Simulation summary

r²SCAN with spin-orbit coupling, self-consistent gives FeIr₃ in Pm3̄m a self-consistent anisotropy constant K in r2SCAN of -22.58 MJ/m³ and a self-consistent anisotropy energy per magnetic atom in r2SCAN of -7.768 meV. PBE gives BaSrSm₂Se₄S in Cmc2₁ (remark: 4f moments left out) a net magnetic moment of 0.00 μB/atom. r2SCAN predicts that GdPt₈Sn in Amm2 has a shear modulus of 59 GPa and a Young's modulus of 163 GPa. r²SCAN+rVV10 gives NbTe₂ (niobium ditelluride) in R3̄m a volume of 27.6 Å³/atom. When NbTe2 (C2/m) is measured, the volume is 26.20 Å³/atom (diffraction). G0W0@r²SCAN (with r²SCAN's spin-orbit coupling added) predicts that LuOCl (lutetium oxychloride) in P4/nmm has a calculated least direct gap by G0W0 with spin-orbit coupling of 7.24 eV and a calculated excess of the least direct gap over the band gap by G0W0 with spin-orbit coupling of 0.15 eV. r2SCAN gives LiHfAs₂ in R3̄m (nonmagnetic calculation) a density of 6.86 g/cm³, a cohesive energy of 4.22 eV/atom and a states at Fermi level of 0.44 per eV per atom. PBE predicts that Sr₂ZnP₂ in Cmc2₁ has a density of 3.93 g/cm³ and a cohesive energy of 3.22 eV/atom. HSE06 gives Na2WTcO6 in P21/c a band gap by HSE06 of 1.20 eV.